SG4 gives hexagonal HgNiCe (No. 189) a volume of 19.7 Å³/atom. PBEsol predicts that tetragonal Fe3Ni4Co (No. 139) (remark: doubtful) has a volume of 10.7 Å³/atom. MS2 predicts that cubic MnRh (No. 221) (remark: not the ground state; doubtful: the cell's symmetry or starting geometry may have kept it from a lower structure) has a volume of 13.6 Å³/atom. When it is measured, the volume is 14.20 Å³/atom (diffraction). r2SCAN gives rhombohedral Ti2Te3 (No. 148) a volume of 25.4 Å³/atom. PBEsol predicts that AgAl3In2Se8 (P-4) has a volume of 25.6 Å³/atom. rev-vdW-DF2 predicts that rhombohedral NbBiPb2O6 (No. 146) has a volume of 16.0 Å³/atom. HSE03 predicts that monoclinic SnNi6Sr2 (No. 12) (ε_[100] = -0.5%, uniaxial) has a volume of 16.8 Å³/atom. HSE06 predicts that tetragonal ordered La3Ga0.75Al0.25 (No. 123) has a volume of 30.8 Å³/atom. PBEsol gives orthorhombic SnCr (No. 19) a volume of 17.3 Å³/atom. r2SCAN predicts that PtCoSi4 (R-3m) has a volume of 14.2 Å³/atom. PBEsol predicts that tetragonal MoFeSr2O6 (No. 123) (P4/mmm ordering, 67% unlike pairs) has a volume of 12.1 Å³/atom. Experimentally, MoFeSr2O6 (I4/mmm) has a volume of 12.28 Å³/atom (diffraction). r2SCAN+rVV10 predicts that trigonal TiMo4SSe9 (No. 156) has a volume of 20.5 Å³/atom. PBEsol+D3(BJ) gives CaAuAs (P-6m2) (+1.2% uniaxial strain along [1-100]) a volume of 21.3 Å³/atom. rVV10 gives As2Se3S (Cm) a volume of 25.2 Å³/atom. SevenNet-l3i5 (machine-learned potential) gives UFe2Si2 (I4/mmm) a volume of 14.5 Å³/atom. GFN1-xTB (tight binding) predicts that orthorhombic FeNb8 (No. 69) has a volume of 17.8 Å³/atom. r2SCAN gives tetragonal VSi2 (No. 139) a volume of 12.6 Å³/atom. Experimentally, VSi2 (P6422) has a volume of 12.82 Å³/atom (diffraction). PBEsol predicts that cubic Ru (No. 229) has a volume of 13.7 Å³/atom. In the lab, Ru (P63/mmc) shows a volume of 13.55 Å³/atom (diffraction). r2SCAN predicts that tetragonal Sn4Ag4EuSr (No. 99) has a volume of 25.1 Å³/atom. HSE06+D3 predicts that monoclinic C6H6S6 (No. 14) has a volume of 14.0 Å³/atom. Measurements on C6H6S6 (P21/c) find a volume of 14.51 Å³/atom (293 K, diffraction). SevenNet-l3i5+D3(BJ) (machine-learned potential) gives triclinic Ga2InSc2N5 (No. 2) a volume of 11.0 Å³/atom. HSE06 predicts that orthorhombic RhMo (No. 51) has a volume of 14.2 Å³/atom. GAM predicts that orthorhombic Bi2TeO6 (No. 64) (-3% isotropic strain within the (100) plane) has a volume of 13.6 Å³/atom. SevenNet-l3i5+D3(BJ) (machine-learned potential) gives tetragonal C8H32N4O16P4 (No. 82) (P = 4 GPa) a volume of 7.6 Å³/atom. r2SCAN gives trigonal CuRbGeF6 (No. 149) a volume of 16.9 Å³/atom. r2SCAN predicts that In4AlP4Sb (R3m) (-1% uniaxial strain along [0001]) has a volume of 26.2 Å³/atom. EAM (force field) predicts that monoclinic Cu2Ag2Co3 (No. 8) has a volume of 13.4 Å³/atom. r2SCAN+rVV10 predicts that Ga2Te5 (C2/c) has a volume of 32.2 Å³/atom. r2SCAN predicts that hexagonal Ru3Mo2Nb (No. 187) has a volume of 14.9 Å³/atom. optPBE-vdW predicts that NbSn (I4/mmm) has a volume of 23.1 Å³/atom. PBEsol gives V3N (P6322) a volume of 11.2 Å³/atom. MACE-MPA-0+D3(BJ) (machine-learned potential) predicts that tetragonal NbAg3O4 (No. 121) has a volume of 16.8 Å³/atom.